[mBEEF] LiVPd₂ [P4/mmm]: mean atomic volume = 13.3 Å³/atom
[r²SCAN] LaPdNiZn [R3m]: mean atomic volume = 19.3 Å³/atom
[HSE06] SnGe8Pb3 [Pmm2], at 1 GPa: mean atomic volume = 27.7 Å³/atom
[MACE-MPA-0 (machine-learned potential)] Pd₂P₄SO₁₁ [P2]: mean atomic volume = 15.7 Å³/atom
[r²SCAN] AuAlSe₂ [C2/m]: mean atomic volume = 23.0 Å³/atom
[SevenNet-l3i5 (machine-learned potential)] Y₄ZrScZn₆ [C2/m]: mean atomic volume = 21.6 Å³/atom
[PBEsol] thortveitite-type In₂Si₂O₇, +1% uniaxial strain parallel to [001]: mean atomic volume = 12.1 Å³/atom [experiment: unstrained In2Si2O7 (C2/m): volume 11.89 Å³/atom (300 K, diffraction)]
[SevenNet-l3i5 (machine-learned potential)] Rb₂PdF₅ [P4/mmm], +2.4% biaxial strain parallel to (100): mean atomic volume = 21.5 Å³/atom
[B3LYP+SOC] BaN₆ [Fddd]: mean atomic volume = 18.2 Å³/atom
[PET-OMAD-S (machine-learned potential)] CsPbI3 [I4/mcm]: mean atomic volume = 46.8 Å³/atom [experiment: CsPbI3 (Pnma): volume 47.46 Å³/atom (295 K, diffraction)]
[PET-MAD-S 1.6 (machine-learned potential)] VIr₃Al₂ [P4/mmm]: mean atomic volume = 13.6 Å³/atom
[SCAN] ZrNbAl₄ [P6/mmm]: mean atomic volume = 17.0 Å³/atom
[PBEsol] SrMgMnPt₂ [I-4m2] (remark: not the ground state): mean atomic volume = 20.2 Å³/atom
[r2SCAN+rVV10] Ti3Ru2CoAl3 [P-62m]: mean atomic volume = 14.4 Å³/atom
[HSE12] GaB2As3 [P3m1]: mean atomic volume = 16.4 Å³/atom
[MACE-MPA-0 (machine-learned potential)] Ac₃O₄Br [P4/mmm]: mean atomic volume = 22.4 Å³/atom